Simulation summary

Calculations on ScInTe₃ (Cmc2₁, orthorhombic) with HSE06+D3 yield an a-axis lattice thermal conductivity at room temperature (BTE, HSE06) of 3.98 W m-1 K-1, a HSE06 phonon thermal conductivity in the b direction at room temperature from Boltzmann transport theory of 0.89 W m-1 K-1, a c-axis κl at room temperature obtained by solving the BTE at the HSE06 level of 2.63 W m-1 K-1, a HSE06-BTE ratio of four-phonon to total scattering for heat-conducting modes at room temperature of 10.9 %, a lattice thermal conductivity along the most conductive direction at room temperature from the Boltzmann transport equation with HSE06 of 3.98 W m-1 K-1 and a Λ at κ_cum/κL = 0.5 (HSE06 phonon BTE, 300 K) of 42.7 nm.
Calculations on BaHf(BO3)2 (R-3) with HSE06 yield an a-axis lattice thermal conductivity at room temperature (BTE, HSE06) of 3.34 W m-1 K-1, a HSE06 phonon thermal conductivity in the b direction at room temperature from Boltzmann transport theory of 3.34 W m-1 K-1, a c-axis κl at room temperature obtained by solving the BTE at the HSE06 level of 1.58 W m-1 K-1, a Λ at κ_cum/κL = 0.5 (HSE06 phonon BTE, 300 K) of 11.3 nm, an isotropic average of κl at room temperature in the absence of isotopic disorder (HSE06 Boltzmann transport calculation) of 2.80 W m-1 K-1 and a HSE06-BTE ratio of four-phonon to total scattering for heat-conducting modes at room temperature of 23.3 %.
With HSE06, we obtain for LuCuO2 (R-3m) an a-axis lattice thermal conductivity at room temperature (BTE, HSE06) of 22.40 W m-1 K-1, a HSE06 phonon thermal conductivity in the b direction at room temperature from Boltzmann transport theory of 22.40 W m-1 K-1, a c-axis κl at room temperature obtained by solving the BTE at the HSE06 level of 33.19 W m-1 K-1, a Λ at κ_cum/κL = 0.5 (HSE06 phonon BTE, 300 K) of 199.0 nm, an isotropic average of κl at room temperature in the absence of isotopic disorder (HSE06 Boltzmann transport calculation) of 26.32 W m-1 K-1 and a HSE06-BTE ratio of four-phonon to total scattering for heat-conducting modes at room temperature of 8.4 %.
Calculations on NdAlGe (I4₁md, tetragonal) with HSE06 (remark: without scattering by electrons; metallic, and in good metals electrons carry most of the heat; the lattice part leaves out scattering by electrons, so may be too high) yield an a-axis lattice thermal conductivity at room temperature (BTE, HSE06) of 7.25 W m-1 K-1, a HSE06 phonon thermal conductivity in the b direction at room temperature from Boltzmann transport theory of 7.25 W m-1 K-1, a c-axis κl at room temperature obtained by solving the BTE at the HSE06 level of 6.27 W m-1 K-1, an isotropic average of κl at room temperature in the absence of isotopic disorder (HSE06 Boltzmann transport calculation) of 7.31 W m-1 K-1 and a lattice thermal conductivity along the most conductive direction at room temperature from the Boltzmann transport equation with HSE06 of 7.25 W m-1 K-1.
Calculations on In3GaO6 (R-3) with HSE06 yield an a-axis lattice thermal conductivity at room temperature (BTE, HSE06) of 11.61 W m-1 K-1, a HSE06 phonon thermal conductivity in the b direction at room temperature from Boltzmann transport theory of 11.61 W m-1 K-1, a c-axis κl at room temperature obtained by solving the BTE at the HSE06 level of 9.80 W m-1 K-1, a Λ at κ_cum/κL = 0.5 (HSE06 phonon BTE, 300 K) of 103.3 nm, an isotropic average of κl at room temperature in the absence of isotopic disorder (HSE06 Boltzmann transport calculation) of 11.02 W m-1 K-1 and a HSE06-BTE ratio of four-phonon to total scattering for heat-conducting modes at room temperature of 3.0 %.
With HSE06, we obtain for Y₂ScN₃ (P-3m1, trigonal) an a-axis lattice thermal conductivity at room temperature (BTE, HSE06) of 12.73 W m-1 K-1, a HSE06 phonon thermal conductivity in the b direction at room temperature from Boltzmann transport theory of 12.73 W m-1 K-1, a c-axis κl at room temperature obtained by solving the BTE at the HSE06 level of 11.95 W m-1 K-1, a Λ at κ_cum/κL = 0.5 (HSE06 phonon BTE, 300 K) of 22.2 nm, an isotropic average of κl at room temperature in the absence of isotopic disorder (HSE06 Boltzmann transport calculation) of 12.47 W m-1 K-1 and a HSE06-BTE ratio of four-phonon to total scattering for heat-conducting modes at room temperature of 8.7 %.
Calculations on CuNi2TeO6 (P1) with HSE06 (remark: without scattering by spins) yield an a-axis lattice thermal conductivity at room temperature (BTE, HSE06) of 8.27 W m-1 K-1, a HSE06 phonon thermal conductivity in the b direction at room temperature from Boltzmann transport theory of 7.24 W m-1 K-1, a c-axis κl at room temperature obtained by solving the BTE at the HSE06 level of 8.18 W m-1 K-1, an isotropic average of κl at room temperature in the absence of isotopic disorder (HSE06 Boltzmann transport calculation) of 7.58 W m-1 K-1 and a lattice thermal conductivity along the most conductive direction at room temperature from the Boltzmann transport equation with HSE06 of 8.56 W m-1 K-1.
With HSE06, we obtain for Fe2AlO2(BO3) (Pbam) (remark: without scattering by spins) an a-axis lattice thermal conductivity at room temperature (BTE, HSE06) of 4.88 W m-1 K-1, a HSE06 phonon thermal conductivity in the b direction at room temperature from Boltzmann transport theory of 4.97 W m-1 K-1, a c-axis κl at room temperature obtained by solving the BTE at the HSE06 level of 11.34 W m-1 K-1, an isotropic average of κl at room temperature in the absence of isotopic disorder (HSE06 Boltzmann transport calculation) of 7.18 W m-1 K-1 and a lattice thermal conductivity along the most conductive direction at room temperature from the Boltzmann transport equation with HSE06 of 11.34 W m-1 K-1.
With HSE06, we obtain for Y₆C₂O₂N (C2/m, monoclinic) (remark: without scattering by electrons; metallic, and in good metals electrons carry most of the heat; the lattice part leaves out scattering by electrons, so may be too high) an a-axis lattice thermal conductivity at room temperature (BTE, HSE06) of 8.55 W m-1 K-1, a HSE06 phonon thermal conductivity in the b direction at room temperature from Boltzmann transport theory of 8.19 W m-1 K-1, a c-axis κl at room temperature obtained by solving the BTE at the HSE06 level of 6.53 W m-1 K-1, an isotropic average of κl at room temperature in the absence of isotopic disorder (HSE06 Boltzmann transport calculation) of 7.65 W m-1 K-1 and a lattice thermal conductivity along the most conductive direction at room temperature from the Boltzmann transport equation with HSE06 of 8.55 W m-1 K-1.
With HSE06, we obtain for CuCd2(PO4)2 (P-1) (remark: without scattering by spins) an a-axis lattice thermal conductivity at room temperature (BTE, HSE06) of 4.45 W m-1 K-1, a HSE06 phonon thermal conductivity in the b direction at room temperature from Boltzmann transport theory of 4.33 W m-1 K-1, a c-axis κl at room temperature obtained by solving the BTE at the HSE06 level of 3.74 W m-1 K-1, an isotropic average of κl at room temperature in the absence of isotopic disorder (HSE06 Boltzmann transport calculation) of 4.11 W m-1 K-1 and a lattice thermal conductivity along the most conductive direction at room temperature from the Boltzmann transport equation with HSE06 of 4.68 W m-1 K-1.
With HSE06, we obtain for ZnGa₂GeN₄ (I-42m, tetragonal) an a-axis lattice thermal conductivity at room temperature (BTE, HSE06) of 86.50 W m-1 K-1, a HSE06 phonon thermal conductivity in the b direction at room temperature from Boltzmann transport theory of 86.50 W m-1 K-1, a c-axis κl at room temperature obtained by solving the BTE at the HSE06 level of 89.94 W m-1 K-1, a Λ at κ_cum/κL = 0.5 (HSE06 phonon BTE, 300 K) of 330.8 nm, an isotropic average of κl at room temperature in the absence of isotopic disorder (HSE06 Boltzmann transport calculation) of 97.55 W m-1 K-1 and a HSE06-BTE ratio of four-phonon to total scattering for heat-conducting modes at room temperature of 3.1 %.
With HSE06, we obtain for Ba2GeP2 (P21/c) an a-axis lattice thermal conductivity at room temperature (BTE, HSE06) of 1.71 W m-1 K-1, a HSE06 phonon thermal conductivity in the b direction at room temperature from Boltzmann transport theory of 1.77 W m-1 K-1, a c-axis κl at room temperature obtained by solving the BTE at the HSE06 level of 1.89 W m-1 K-1, a Λ at κ_cum/κL = 0.5 (HSE06 phonon BTE, 300 K) of 33.1 nm, an isotropic average of κl at room temperature in the absence of isotopic disorder (HSE06 Boltzmann transport calculation) of 1.81 W m-1 K-1 and a HSE06-BTE ratio of four-phonon to total scattering for heat-conducting modes at room temperature of 6.0 %.
With HSE06, we obtain for CdNi₂O₄ (I4₁/amd, tetragonal) (remark: without scattering by spins) an a-axis lattice thermal conductivity at room temperature (BTE, HSE06) of 13.91 W m-1 K-1, a HSE06 phonon thermal conductivity in the b direction at room temperature from Boltzmann transport theory of 13.91 W m-1 K-1, a c-axis κl at room temperature obtained by solving the BTE at the HSE06 level of 7.41 W m-1 K-1, an isotropic average of κl at room temperature in the absence of isotopic disorder (HSE06 Boltzmann transport calculation) of 12.04 W m-1 K-1 and a largest principal value of the lattice thermal conductivity tensor at room temperature (HSE06) of 13.91 W m-1 K-1.
With HSE06, we obtain for α-PbO2-type GeO₂ (Pbcn, orthorhombic) an a-axis lattice thermal conductivity at room temperature (BTE, HSE06) of 29.40 W m-1 K-1, a HSE06 phonon thermal conductivity in the b direction at room temperature from Boltzmann transport theory of 24.73 W m-1 K-1, a c-axis κl at room temperature obtained by solving the BTE at the HSE06 level of 30.65 W m-1 K-1, a Λ at κ_cum/κL = 0.5 (HSE06 phonon BTE, 300 K) of 73.4 nm, an isotropic average of κl at room temperature in the absence of isotopic disorder (HSE06 Boltzmann transport calculation) of 29.33 W m-1 K-1 and a HSE06-BTE ratio of four-phonon to total scattering for heat-conducting modes at room temperature of 1.7 %. In the lab, GeO2 (P42/mnm) shows a thermal conductivity of 52.9 W/(m K) (film, 1100 nm, along c, 300 K, time-domain thermoreflectance).
Calculations on HgCd₂S₃ (Cc, monoclinic) with HSE06 yield an a-axis lattice thermal conductivity at room temperature (BTE, HSE06) of 2.30 W m-1 K-1, a HSE06 phonon thermal conductivity in the b direction at room temperature from Boltzmann transport theory of 2.12 W m-1 K-1, a c-axis κl at room temperature obtained by solving the BTE at the HSE06 level of 2.38 W m-1 K-1, a Λ at κ_cum/κL = 0.5 (HSE06 phonon BTE, 300 K) of 58.4 nm, an isotropic average of κl at room temperature in the absence of isotopic disorder (HSE06 Boltzmann transport calculation) of 2.28 W m-1 K-1 and a HSE06-BTE ratio of four-phonon to total scattering for heat-conducting modes at room temperature of 28.1 %.
Calculations on ZnAl₁₀O₁₆ (R3m, rhombohedral) with HSE06 yield an a-axis lattice thermal conductivity at room temperature (BTE, HSE06) of 21.64 W m-1 K-1, a HSE06 phonon thermal conductivity in the b direction at room temperature from Boltzmann transport theory of 21.64 W m-1 K-1, a c-axis κl at room temperature obtained by solving the BTE at the HSE06 level of 21.49 W m-1 K-1, a Λ at κ_cum/κL = 0.5 (HSE06 phonon BTE, 300 K) of 107.2 nm, an isotropic average of κl at room temperature in the absence of isotopic disorder (HSE06 Boltzmann transport calculation) of 22.14 W m-1 K-1 and a HSE06-BTE ratio of four-phonon to total scattering for heat-conducting modes at room temperature of 2.3 %.
Calculations on Rb2PdP2 (Cmcm) with HSE06 yield an a-axis lattice thermal conductivity at room temperature (BTE, HSE06) of 0.73 W m-1 K-1, a HSE06 phonon thermal conductivity in the b direction at room temperature from Boltzmann transport theory of 0.56 W m-1 K-1, a c-axis κl at room temperature obtained by solving the BTE at the HSE06 level of 1.22 W m-1 K-1, a Λ at κ_cum/κL = 0.5 (HSE06 phonon BTE, 300 K) of 5.0 nm, an isotropic average of κl at room temperature in the absence of isotopic disorder (HSE06 Boltzmann transport calculation) of 0.84 W m-1 K-1 and a HSE06-BTE ratio of four-phonon to total scattering for heat-conducting modes at room temperature of 21.7 %.
Calculations on ZnBe₃Te₄ (P-43m, cubic) with HSE06 yield an a-axis lattice thermal conductivity at room temperature (BTE, HSE06) of 25.61 W m-1 K-1, a HSE06 phonon thermal conductivity in the b direction at room temperature from Boltzmann transport theory of 25.61 W m-1 K-1, a c-axis κl at room temperature obtained by solving the BTE at the HSE06 level of 25.61 W m-1 K-1, a Λ at κ_cum/κL = 0.5 (HSE06 phonon BTE, 300 K) of 161.7 nm, an isotropic average of κl at room temperature in the absence of isotopic disorder (HSE06 Boltzmann transport calculation) of 29.06 W m-1 K-1 and a HSE06-BTE ratio of four-phonon to total scattering for heat-conducting modes at room temperature of 8.2 %.
Calculations on Bi₂NiO₆ (P4₂/mnm, tetragonal) with HSE06 (remark: without scattering by spins) yield an a-axis lattice thermal conductivity at room temperature (BTE, HSE06) of 12.12 W m-1 K-1, a HSE06 phonon thermal conductivity in the b direction at room temperature from Boltzmann transport theory of 12.12 W m-1 K-1, a c-axis κl at room temperature obtained by solving the BTE at the HSE06 level of 13.80 W m-1 K-1, an isotropic average of κl at room temperature in the absence of isotopic disorder (HSE06 Boltzmann transport calculation) of 12.74 W m-1 K-1 and a lattice thermal conductivity along the most conductive direction at room temperature from the Boltzmann transport equation with HSE06 of 13.80 W m-1 K-1.
With HSE06, we obtain for ilmenite-type LiAsO₃ an a-axis lattice thermal conductivity at room temperature (BTE, HSE06) of 30.31 W m-1 K-1, a HSE06 phonon thermal conductivity in the b direction at room temperature from Boltzmann transport theory of 30.31 W m-1 K-1, a c-axis κl at room temperature obtained by solving the BTE at the HSE06 level of 5.94 W m-1 K-1, a Λ at κ_cum/κL = 0.5 (HSE06 phonon BTE, 300 K) of 56.9 nm, an isotropic average of κl at room temperature in the absence of isotopic disorder (HSE06 Boltzmann transport calculation) of 22.31 W m-1 K-1 and a HSE06-BTE ratio of four-phonon to total scattering for heat-conducting modes at room temperature of 7.0 %.
With HSE06, we obtain for BiGaO₃ (Pcca, orthorhombic) an a-axis lattice thermal conductivity at room temperature (BTE, HSE06) of 4.26 W m-1 K-1, a HSE06 phonon thermal conductivity in the b direction at room temperature from Boltzmann transport theory of 2.74 W m-1 K-1, a c-axis κl at room temperature obtained by solving the BTE at the HSE06 level of 1.66 W m-1 K-1, a Λ at κ_cum/κL = 0.5 (HSE06 phonon BTE, 300 K) of 10.9 nm, an isotropic average of κl at room temperature in the absence of isotopic disorder (HSE06 Boltzmann transport calculation) of 2.90 W m-1 K-1 and a HSE06-BTE ratio of four-phonon to total scattering for heat-conducting modes at room temperature of 13.8 %.
With HSE06, we obtain for Na₂HfTe₃ (C2/m, monoclinic) an a-axis lattice thermal conductivity at room temperature (BTE, HSE06) of 0.81 W m-1 K-1, a HSE06 phonon thermal conductivity in the b direction at room temperature from Boltzmann transport theory of 0.67 W m-1 K-1, a c-axis κl at room temperature obtained by solving the BTE at the HSE06 level of 0.52 W m-1 K-1, a Λ at κ_cum/κL = 0.5 (HSE06 phonon BTE, 300 K) of 8.9 nm, an isotropic average of κl at room temperature in the absence of isotopic disorder (HSE06 Boltzmann transport calculation) of 0.66 W m-1 K-1 and a HSE06-BTE ratio of four-phonon to total scattering for heat-conducting modes at room temperature of 14.4 %.
With HSE06, we obtain for spinel ZnIn₂O₄ (Fd-3m, cubic) an a-axis lattice thermal conductivity at room temperature (BTE, HSE06) of 16.98 W m-1 K-1, a HSE06 phonon thermal conductivity in the b direction at room temperature from Boltzmann transport theory of 16.98 W m-1 K-1, a c-axis κl at room temperature obtained by solving the BTE at the HSE06 level of 16.98 W m-1 K-1, a Λ at κ_cum/κL = 0.5 (HSE06 phonon BTE, 300 K) of 113.6 nm, an isotropic average of κl at room temperature in the absence of isotopic disorder (HSE06 Boltzmann transport calculation) of 17.20 W m-1 K-1 and a HSE06-BTE ratio of four-phonon to total scattering for heat-conducting modes at room temperature of 5.3 %.
With HSE06+D3, we obtain for BiTeSe (C2/m) (remark: without scattering by electrons) an a-axis lattice thermal conductivity at room temperature (BTE, HSE06) of 0.84 W m-1 K-1, a HSE06 phonon thermal conductivity in the b direction at room temperature from Boltzmann transport theory of 1.91 W m-1 K-1, a c-axis κl at room temperature obtained by solving the BTE at the HSE06 level of 3.87 W m-1 K-1, a lattice thermal conductivity along the most conductive direction at room temperature from the Boltzmann transport equation with HSE06 of 3.88 W m-1 K-1 and an isotropic average of κl at room temperature in the absence of isotopic disorder (HSE06 Boltzmann transport calculation) of 2.22 W m-1 K-1.
With HSE06, we obtain for MgBe₂Te₃ (Cc, monoclinic) an a-axis lattice thermal conductivity at room temperature (BTE, HSE06) of 16.72 W m-1 K-1, a HSE06 phonon thermal conductivity in the b direction at room temperature from Boltzmann transport theory of 15.42 W m-1 K-1, a c-axis κl at room temperature obtained by solving the BTE at the HSE06 level of 16.40 W m-1 K-1, a Λ at κ_cum/κL = 0.5 (HSE06 phonon BTE, 300 K) of 131.5 nm, an isotropic average of κl at room temperature in the absence of isotopic disorder (HSE06 Boltzmann transport calculation) of 18.68 W m-1 K-1 and a HSE06-BTE ratio of four-phonon to total scattering for heat-conducting modes at room temperature of 10.2 %.
Calculations on Sn₅Se₇ (C2/m, monoclinic) with HSE06+D3 (remark: without scattering by electrons) yield an a-axis lattice thermal conductivity at room temperature (BTE, HSE06) of 0.75 W m-1 K-1, a HSE06 phonon thermal conductivity in the b direction at room temperature from Boltzmann transport theory of 1.76 W m-1 K-1, a c-axis κl at room temperature obtained by solving the BTE at the HSE06 level of 0.63 W m-1 K-1, a lattice thermal conductivity along the most conductive direction at room temperature from the Boltzmann transport equation with HSE06 of 1.76 W m-1 K-1 and an isotropic average of κl at room temperature in the absence of isotopic disorder (HSE06 Boltzmann transport calculation) of 1.05 W m-1 K-1.
With HSE06, we obtain for Ca2Mn3O8 (C2/m) (remark: without scattering by spins) an a-axis lattice thermal conductivity at room temperature (BTE, HSE06) of 12.83 W m-1 K-1, a HSE06 phonon thermal conductivity in the b direction at room temperature from Boltzmann transport theory of 17.99 W m-1 K-1, a c-axis κl at room temperature obtained by solving the BTE at the HSE06 level of 21.18 W m-1 K-1, an isotropic average of κl at room temperature in the absence of isotopic disorder (HSE06 Boltzmann transport calculation) of 17.19 W m-1 K-1 and a lattice thermal conductivity along the most conductive direction at room temperature from the Boltzmann transport equation with HSE06 of 21.19 W m-1 K-1.
With HSE06, we obtain for CaCu₂O₄ (I4₁/a, tetragonal) an a-axis lattice thermal conductivity at room temperature (BTE, HSE06) of 12.82 W m-1 K-1, a HSE06 phonon thermal conductivity in the b direction at room temperature from Boltzmann transport theory of 12.82 W m-1 K-1, a c-axis κl at room temperature obtained by solving the BTE at the HSE06 level of 18.72 W m-1 K-1, a Λ at κ_cum/κL = 0.5 (HSE06 phonon BTE, 300 K) of 54.4 nm, an isotropic average of κl at room temperature in the absence of isotopic disorder (HSE06 Boltzmann transport calculation) of 14.96 W m-1 K-1 and a HSE06-BTE ratio of four-phonon to total scattering for heat-conducting modes at room temperature of 3.9 %.
With HSE06, we obtain for Sc₂O₃ (R-3c, rhombohedral) an a-axis lattice thermal conductivity at room temperature (BTE, HSE06) of 15.49 W m-1 K-1, a HSE06 phonon thermal conductivity in the b direction at room temperature from Boltzmann transport theory of 15.49 W m-1 K-1, a c-axis κl at room temperature obtained by solving the BTE at the HSE06 level of 15.65 W m-1 K-1, a Λ at κ_cum/κL = 0.5 (HSE06 phonon BTE, 300 K) of 49.2 nm, an isotropic average of κl at room temperature in the absence of isotopic disorder (HSE06 Boltzmann transport calculation) of 15.55 W m-1 K-1 and a HSE06-BTE ratio of four-phonon to total scattering for heat-conducting modes at room temperature of 3.6 %. When Sc2O3 (Ia-3) is measured, the thermal conductivity is 16.5 W/(m K) (295 K) and the thermal conductivity is 18 W/(m K) (295 K).
Calculations on LaSiTe3 (P21/c) with HSE06 yield an a-axis lattice thermal conductivity at room temperature (BTE, HSE06) of 0.81 W m-1 K-1, a HSE06 phonon thermal conductivity in the b direction at room temperature from Boltzmann transport theory of 1.00 W m-1 K-1, a c-axis κl at room temperature obtained by solving the BTE at the HSE06 level of 0.85 W m-1 K-1, a Λ at κ_cum/κL = 0.5 (HSE06 phonon BTE, 300 K) of 21.2 nm, an isotropic average of κl at room temperature in the absence of isotopic disorder (HSE06 Boltzmann transport calculation) of 0.87 W m-1 K-1 and a HSE06-BTE ratio of four-phonon to total scattering for heat-conducting modes at room temperature of 7.4 %.
Calculations on Sr2CuTeO6 (I4/m) with HSE06 (remark: without scattering by spins) yield an a-axis lattice thermal conductivity at room temperature (BTE, HSE06) of 2.27 W m-1 K-1, a HSE06 phonon thermal conductivity in the b direction at room temperature from Boltzmann transport theory of 2.27 W m-1 K-1, a c-axis κl at room temperature obtained by solving the BTE at the HSE06 level of 1.73 W m-1 K-1, an isotropic average of κl at room temperature in the absence of isotopic disorder (HSE06 Boltzmann transport calculation) of 2.10 W m-1 K-1 and a lattice thermal conductivity along the most conductive direction at room temperature from the Boltzmann transport equation with HSE06 of 2.27 W m-1 K-1.
With HSE06, we obtain for KCuZrSe3 (Cmcm) an a-axis lattice thermal conductivity at room temperature (BTE, HSE06) of 1.96 W m-1 K-1, a HSE06 phonon thermal conductivity in the b direction at room temperature from Boltzmann transport theory of 0.45 W m-1 K-1, a c-axis κl at room temperature obtained by solving the BTE at the HSE06 level of 1.71 W m-1 K-1, a Λ at κ_cum/κL = 0.5 (HSE06 phonon BTE, 300 K) of 8.3 nm, an isotropic average of κl at room temperature in the absence of isotopic disorder (HSE06 Boltzmann transport calculation) of 1.38 W m-1 K-1 and a HSE06-BTE ratio of four-phonon to total scattering for heat-conducting modes at room temperature of 16.2 %.